Calculations on C3NbTaV (space group P-3m1, No. 164) (P-3m1 ordering, 33% unlike pairs) with WC (remark: doubtful: it includes the strain energy of another functional's geometry) yield a ΔE relative to the P3m1 configuration of -0.916 meV atom⁻¹.
Calculations on LaO6Ti2Y (space group Pm, No. 6) with WC yield a total magnetic moment per atom of 0.20 μB/atom.
With EAM (force field), we obtain for Co2CuNi (space group Pmm2, No. 25) (ε_biax = -1.2% in the (001) plane) a strain energy of 2.839 meV atom⁻¹ and an average in-plane normal stress (+ tensile, − compressive) of -3.422 GPa.
With PET-MAD-S 1.6 (machine-learned potential), we obtain for ordered Ga0.2Al0.8P0.4Sb0.6 (space group R3m, No. 160) (ε_biax = -2.25% in the (10-10) plane) a volume of 24.8 Å3/atom.
With vdW-DF-cx, we obtain for ordered InP0.25As0.75 (space group Pmm2, No. 25) (ε_biax = -1.2% in the (001) plane) a volume of 28.1 Å3/atom.
Calculations on spinel Fe2GeO4 (pressurized to 12 GPa) with MACE-MPA-0 (machine-learned potential) yield a volume of 10.5 Å3/atom. Experiment gives Fe2GeO4 (Fd-3m) at ambient pressure a volume of 10.63 Å³/atom (diffraction).
Calculations on KLiNb2O6 (space group C2) (+1.6% biaxial strain in the (001) plane) with PET-MAD-S 1.6 (machine-learned potential) yield a volume of 14.3 Å3/atom.
With PBE, we obtain for La2O6PbTi (space group R-3, No. 148) (ε_biax = +2.4% in the (0001) plane) a direction-averaged hole mass m_h (harmonic mean) of 1.221 m_0, a strain energy of 13.69 meV atom⁻¹ and an average in-plane normal stress (+ tensile, − compressive) of 5.951 GPa.
Calculations on Sc2GeSiO7 (space group Cm) (-1.5% biaxial strain in the (001) plane) with MACE-MPA-0+D3(BJ) (machine-learned potential) yield a strain energy of 3.091 meV atom⁻¹ and an average in-plane normal stress (+ tensile, − compressive) of -2.742 GPa.
With mBJ, we obtain for 3C-SiC (space group F-43m) a calculated E_g of 2.35 eV. In the lab, SiC (F-43m) shows a band gap of 2.39 eV (3C).
With PBEsol, we obtain for Br5Cs3Zn (space group I4/mcm, No. 140) a m_e* of 0.37 m_0.
With LDA, we obtain for ordered Mg0.5Zn0.5 (space group R-3m, No. 166) (remark: doubtful: it includes the strain energy of another functional's geometry) a relative total energy (P63/mmc phase taken as zero) of 108.5 meV atom⁻¹.
Calculations on B5N6Sb (space group R32, No. 155) with LDA (remark: doubtful: it includes the strain energy of another functional's geometry) yield a formation energy per atom of -0.68 eV atom⁻¹.
With PBE+U, we obtain for Ag2MnV3O8 (space group P31c) a largest atomic spin magnetic moment of 4.540 Bohr magnetons.
Calculations on ordered Mg0.5Zn0.5S0.5Se0.5 (space group P3m1, No. 156) with PBEsol (remark: without LO-TO splitting) yield a highest-frequency Γ mode without LO–TO splitting of 349 cm-1.
With PET-OMat-S (machine-learned potential), we obtain for NiAs-type CuSn (uniaxially strained by -3% along [0001]) a softest optical mode frequency at q = 0 (negative if unstable) of 108.7 cm-1.